First-principles data

Eu2Co12P7 (space group P-6, no. 174) was studied in PBE+U, where its cell volume per atom equals 12.3 Å^3/atom.
Within PBEsol, rutile-type ruthenium dioxide (+1% biaxial strain in the (001) plane) is found to have a cell volume per atom of 10.4 Å^3/atom. In experiments on unstrained RuO2 (P42/mnm), the volume is 10.46 Å³/atom (diffraction).
Within PET-MAD-S 1.6 (machine-learned potential), Sr2TiSnO6 (space group I4/m, no. 87) is found to have a cell volume per atom of 12.6 Å^3/atom.
Within PET-OMat-S (machine-learned potential), HfNb7N8 (space group P2/m, no. 10) is found to have a cell volume per atom of 11.2 Å^3/atom.
Within PBE+D3(BJ), Ga4TeSe2S (space group P3m1, no. 156) (-1.5% biaxial strain in the (0001) plane) is found to have a cell volume per atom of 24.6 Å^3/atom.
Within PBEsol, K3W4O12 (space group Im-3m, no. 229) (-1% uniaxial strain along [001]) is found to have a cell volume per atom of 12.3 Å^3/atom.
Li2NbOsO6 (space group R3, no. 146) (-2.4% biaxial strain in the (0001) plane) was studied in LDA, where its cell volume per atom equals 9.7 Å^3/atom.
Hg4SeTe3 (space group R-3m) was studied in PBEsol, where its cell volume per atom equals 26.0 Å^3/atom.